Calculated properties

When Pb2SnSe3 (P-3m1) is calculated with DFT (PBE), the c44 is 40.99 GPa, the VRH Poisson's ratio is 0.252, the polycrystalline P-wave velocity is 3.405 km/s, the polycrystalline transverse sound velocity is 1.962 km/s and the θ_D from the mean sound velocity is 210.2 K.

When NaLaZr2O6 (Cm) is calculated with DFT (PBE), the average volume per atom is 14.3 Å³/atom.

We ran DFT (PBE) on CaLa2FeO6 (R-3) (+1% uniaxial strain along [0001]) and found that its largest on-site spin moment is 1.856 μB.

When ZrSnO4 (P-3m1) is calculated with PBE+D3(BJ), the formation energy is -2.40 eV atom⁻¹.

We ran r2SCAN+D3(BJ)-ATM+SOC on InB5N6 (P3m1) and found that its average volume per atom is 10.7 Å³/atom.

We ran DFT (PBEsol) on LiBe2SiGe (P4/nmm) (remark: doubtful: it includes the strain energy of another functional's geometry) and found that its formation energy is 0.04 eV atom⁻¹.

When GaAlNSb (Pmm2) is calculated with r2SCAN meta-GGA (remark: doubtful: it includes the strain energy of another functional's geometry), the formation energy is -0.22 eV atom⁻¹.

We ran DFT-LDA on MgZnO2 (C2/m) (-3.6% uniaxial strain along [100], other dimensions held) (remark: doubtful) and found that its hole conductivity effective mass (directional harmonic mean) is 0.927 mₑ.

We ran DFT (PBEsol) on WMo2S6 (P3m1) (+1% uniaxial strain along [11-20]) (remark: doubtful) and found that its conduction-band effective mass is 0.62 mₑ.

We ran DFT (PBEsol) on ScGaAl2N4 (P3m1) and found that its calculated lowest direct bandgap is 3.029 eV.

We ran DFT (PBE) on Nb3S4 (P6_3/m) and found that its average volume per atom is 19.4 Å³/atom.

We ran RPBE on stannite copper manganese tin sulfide and found that its average volume per atom is 21.9 Å³/atom.

We ran DFT (PBE) on Cd4Zn2S5Te (P3m1) (at 0.5 GPa) and found that its calculated lowest direct bandgap is 0.270 eV.

When SiPb (Pm-3m) is calculated with SevenNet-l3i5 (machine-learned potential), the formation energy is 0.61 eV atom⁻¹.

We ran DFT (PBEsol) on InGaO3 (R-3) and found that its average volume per atom is 11.2 Å³/atom. As measured, InGaO3 (P63/mmc) has a volume of 11.42 Å³/atom (diffraction).

We ran r2SCAN meta-GGA on SiGe (P-6m2) (-1.5% biaxial strain in the (10-10) plane) (remark: without LO-TO splitting) and found that its highest-frequency Γ mode without LO–TO splitting is 489 cm^-1. Measurements on Si0.5Ge0.5 (diamond-type random alloy, Fd-3m) find a highest zone-centre phonon of 490 cm⁻¹ (film, 300 K, Raman scattering).